DFT results

- (010) TaNbMoP3 surface in Cm, No. 8, 9.8 Å thick layer: r2SCAN meta-GGA calculated bandgap energy 0.00 eV
- Ga2SeS in R3m, No. 160, ultrathin sheet, 2 layers thick: rSCAN calculated bandgap energy 2.14 eV
- (100) KLiCu2Cl4 surface in I222, No. 23, 12.7 Å thick layer: r2SCAN meta-GGA calculated bandgap energy 2.69 eV
- CrRu3 in P63/mmc, (10-10) surface, 11.5 Å film: HSE06 hybrid DFT calculated bandgap energy 0.00 eV
- (110) AgTeSe4 surface in P2/c, No. 13, 7.9 Å thick layer: WC calculated bandgap energy 0.00 eV
- (010) copper indium disulfide surface in Pna21, No. 33, 7.7 Å thick layer: HISS calculated bandgap energy 2.42 eV [experimental value: bulk CuInS2 (chalcopyrite, I-42d): band gap = 1.54 eV]
- Li2MgCdAs2 in P-4m2, No. 115: HSE06 hybrid DFT calculated bandgap energy 1.57 eV
- AgInS2 in Pna21, (100) surface, 3.5 Å film: r2SCAN+D4 calculated bandgap energy 2.27 eV [experimental value: bulk AgInS2 (Pna21): band gap = 1.98 eV (300 K, polarized electroreflectance)]
- (10-10) CaY2Ag6 surface in P6/mmm, No. 191, 7.0 Å thick layer: HSE06 hybrid DFT calculated bandgap energy 0.00 eV
- (110) Ba5AuAg4 surface in P4/mmm, No. 123, 11.3 Å thick layer: HISS calculated bandgap energy 0.00 eV
- Cd2SSe in Pmmn, (010) surface, 11.0 Å film: r2SCAN+rVV10 calculated bandgap energy 0.45 eV
- (11-20) YSc2Pd4Zn surface in R-3m, No. 166, 11.4 Å thick layer: r2SCAN+SOC calculated bandgap energy 0.00 eV
- AuIn2 in Fm-3m, (311) surface, 11.8 Å film: HSE06 hybrid DFT calculated bandgap energy 0.00 eV [experimental value: bulk AuIn2 (Fm-3m): band gap = 0 eV (a metal, no gap)]
- (100) Ba2MgP2 surface in Cmc21, No. 36, 4.4 Å thick layer: HISS calculated bandgap energy 1.69 eV
- Ta3NbC4 in Fmm2, No. 42: HISS calculated bandgap energy 0.00 eV
- Zr4CoRu3Si4 in P-1, No. 2: HSE06 hybrid DFT calculated bandgap energy 0.00 eV
- (100) Fe2MnGeN surface in I4/mcm, No. 140, 5.1 Å thick layer: HSE06 hybrid DFT (remark: not the ground state) calculated bandgap energy 0.00 eV
- (11-20) Zr2ZnN surface in R-3m, No. 166, 8.1 Å thick layer: HISS+SOC calculated bandgap energy 0.00 eV
- Ti3VC2N2 in Cm, (010) surface, 5.9 Å film: HSE06 hybrid DFT calculated bandgap energy 0.00 eV
- Cr5Co in Cmmm: DFT (PBEsol) (remark: doubtful) calculated bandgap energy 0.00 eV
- Na3BrI2 in Immm, No. 71: HSE06 hybrid DFT calculated bandgap energy 4.57 eV
- (001) VAu8 surface in I4/mmm, No. 139, 4.0 Å thick layer: r2SCAN meta-GGA (remark: not the ground state) calculated bandgap energy 0.00 eV
- Sc3SiSe, (100)-oriented film, approximately 15 Å thick, indexed in the ordered unit cell, with Ga on the outermost Sc sites: HISS calculated bandgap energy 0.00 eV
- (100) PtAl3 surface in Pnma, No. 62, 3.4 Å thick layer: HSE06 hybrid DFT calculated bandgap energy 0.00 eV